Compound	Symmetry	System	experiment	Method	Remark	Result
GaAs (gallium(III) arsenide)	-	(110) face, 16.3 Å thick film	surface energy 0.86 J/m² (zinc-blende, (110) face)	Tersoff (force field)	-	surface energy 0.92 J/m²
tetragonal Li11CuNb4S16	I-42m, No. 121	-	-	HSE06	-	theoretical widest gap near the Fermi level 3.354 eV; theoretical gap between filled and empty levels 3.354 eV
cubic Ti3AlN4	P-43m, No. 215	-	-	PBEsol	-	volume 11.5 Å³ per atom
Sr2NF	R-3m	-	-	PET-MAD-S 1.6 (machine-learned potential)	-	volume 19.1 Å³ per atom
rhombohedral ordered Mg0.5Zn0.5O(11-20)	R-3m, No. 166	7.5 Å thick film	-	PBEsol	-	surface energy 1.96 J/m²
tetragonal K2RuMoO6	P4/mmm, No. 123	-	-	PBEsol	-	density of states within about 0.4 eV of the Fermi level 0.335 states/eV per atom
MgAu2PbSn2	R3m	Bi substituting for Pb, 1 in 4	-	PBE	doubtful: it includes the strain energy of another functional's geometry	substitution energy 0.09 eV
trigonal SnSTe	P3m1, No. 156	Ga dopant on a Sn site (Ga_Sn) (site 2 of 4), dopant: Ga, 8.33%	-	LDA	-	density of states within about 0.4 eV of the Fermi level 0.325 states/eV per atom
Pt4Se5STe2	-	2D form	-	LDA	doubtful	work function 4.77 eV
tetragonal Ta4Zn5	I4/mmm, No. 139	Ag dopant on a Zn site (Ag_Zn) (12-fold site), dopant: Ag, 10%	-	vdW-DF-cx	-	density of states within about 0.4 eV of the Fermi level 0.514 states/eV per atom
tetragonal In5P3Bi2(100)	I-4m2, No. 119	4.4 Å thick film	-	r²SCAN	doubtful: it includes the strain energy of another functional's geometry	surface energy 0.38 J/m²
Si3H	-	sheet, with Br for the outermost H	-	PBE0@PBE	-	electron affinity 3.86 eV
orthorhombic PdPtGe2	Pmn2_1, No. 31	-	-	PBEsol	-	mean distance from Pd to its 10 nearest neighbours 2.728 Å
W2MoS6	-	neutral Mo on the S site (Mo_S) (next to 2 Mo and 1 W) in a sheet, 27-atom simulation cell	-	PBE	doubtful	ionization energy 5.14 eV
monoclinic ordered Hf0.5Ti0.5O2	P2_1/m, No. 11	neutral Hf vacancy (V_Hf), 24 atoms per supercell, pure elements as reference	-	LDA	doubtful: it includes the strain energy of another functional's geometry	formation energy 14.19 eV
monoclinic Pt3Au(001)	C2/c, No. 15	6.9 Å thick film	-	PW91	-	density of states within about 0.2 eV of the Fermi level 1.552 states/eV per atom
rhombohedral InBAsBi	R3m, No. 160	Se dopant on a Bi site (Se_Bi), dopant: Se, 25%	-	PW91	doubtful	density of states within about 0.4 eV of the Fermi level 0.182 states/eV per atom
Na2LiSn	P63/mmc	-	-	PBE	-	lattice constant a 5.006 Å; lattice constant c 10.15 Å; density 2.588 g/cm³; mean distance to the nearest neighbour 3.116 Å; shortest distance between two atoms 2.890 Å
rhombohedral SnGeSeTe(11-20)	R3m, No. 160	8.5 Å thick film	-	PBE	-	surface energy 0.20 J/m²
HfO2	Pca21	neutral O vacancy (4-fold site), 24-atom cell	HfO2 (phase not stated): band gap 6.0 eV (gate oxide)	WC	-	theoretical widest gap near the Fermi level 2.234 eV; theoretical gap between filled and empty levels 1.321 eV
O3-LCO(11-20)	-	8.5 Å thick film	LiCoO2 (R-3m): work function 4.36 eV (p-type)	PBEsol	-	work function 4.42 eV
Cd6SSe3Te2	P3m1	-	-	PBEsol	-	formation energy -0.48 eV per atom
rock-salt KCl	Fm-3m	(110) surface, 6.8 Å film	bulk KCl (Fm-3m): band gap 8.5 eV	HSE06	-	theoretical band gap 5.26 eV
rhombohedral FeBr3 (ferric bromide)	R-3, No. 148	-	-	rev-vdW-DF2	-	theoretical widest gap near the Fermi level 0.321 eV; theoretical gap between filled and empty levels 0.321 eV